DFT results

LDA predicts that tetragonal InLiO (indium lithium oxide) (P4/mmm) (-0.75% (001) biaxial strain) has a DOS near E$_F$ (about ±0.2 eV) of 0.141 states/eV per atom, a strain energy per atom of 0.764 meV atom⁻¹ and an average in-plane normal stress (+ tensile, − compressive) of -1.395 GPa. rSCAN gives orthorhombic Sc-Hf-Nb compound ScHf$_2$Nb (Pmm2) (+1.5% (001) biaxial strain) a calculated energy gap of 0.0 eV. MACE-MPA-0 (machine-learned potential) predicts that trigonal Cu$_2$CdSnO$_4$ (copper cadmium tin oxide) (P$\bar{3}$m1) (+0.5% (10$\bar{1}$0) biaxial strain) has a strain energy per atom of 0.440 meV atom⁻¹ and an average in-plane normal stress (+ tensile, − compressive) of 0.936 GPa. r²SCAN gives orthorhombic GeSiO$_4$ (C222$_1$) a lowest optical phonon frequency at Γ (imaginary shown as negative) of 64.02 cm-1. PBE gives γ-Si$_3$N$_4$ a relative total energy (P31c phase taken as zero) of 147.0 meV atom⁻¹. r²SCAN gives L10 AgAu (ε_[100] = +2%, uniaxial) a DOS near E$_F$ (about ±0.2 eV) of 0.273 states/eV per atom, a Fermi-surface average of v$_F$ of 13.08 10⁵ m/s, a strain energy per atom of 1.096 meV atom⁻¹ and a tension-positive uniaxial stress of 1.016 GPa. PET-MAD-S 1.6 (machine-learned potential) predicts that tetragonal In-Al-Bi compound InAlBi$_2$ (P$\bar{4}$m2) (+2.4% (001) biaxial strain) has a strain energy per atom of 7.184 meV atom⁻¹ and an average in-plane normal stress (+ tensile, − compressive) of 1.350 GPa. LDA gives orthorhombic Mn-Co-Pd-Pt compound MnCoPdPt (Pmm2) (remark: not the ground state) a DOS near E$_F$ (about ±0.2 eV) of 1.103 states/eV per atom, a Fermi-surface average of v$_F$ of 2.427 10⁵ m/s, a spin polarization ratio near the Fermi energy of -31.64 % and a largest on-site spin moment of 3.448 Bohr magnetons. WC gives monoclinic CaMgH$_4$ (calcium magnesium hydride) (P2$_1$/m) (-2.25% (010) biaxial strain) a calculated lowest direct band-gap energy E$_{dir}$ of 2.895 eV. PBE+D3(BJ) gives tetragonal NaBiS$_2$ (sodium bismuth sulfide) (I4$_1$/amd) a calculated energy gap of 0.8 eV. As measured, NaBiS2 (alloy, Fm-3m) has a band gap of 1.4 eV (nanostructure, optical absorption). rSCAN predicts that hexagonal Ag-Cu-Al compound AgCuAl$_2$ (P$\bar{6}$m2) has a calculated energy gap of 0.0 eV. LDA predicts that orthorhombic Ba$_2$YTaF$_{12}$ (barium yttrium tantalum fluoride) (C222) has a calculated lowest direct band-gap energy E$_{dir}$ of 4.694 eV. RPBE predicts that a sheet of TaMoTe$_4$ (tantalum molybdenum telluride) has an E$_{vac}$ − E$_F$ of 4.9 eV. MACE-MPA-0 (machine-learned potential) predicts that orthorhombic Ir-Ni-Ag-Cu compound Ir$_2$NiAg$_2$Cu$_7$ (Pmm2) (remark: without LO-TO splitting) has a highest Γ-point phonon frequency of 211 cm-1. PBE predicts that Ge5Si9 (C2) has a hole effective mass m$_h$* harmonically averaged over directions of 0.164 m0. GFN1-xTB (tight binding) gives Ge3Si (P-4m2) (+0.75% uniaxial strain along [100]) a strain energy per atom of 0.402 meV atom⁻¹ and a tension-positive uniaxial stress of 0.724 GPa.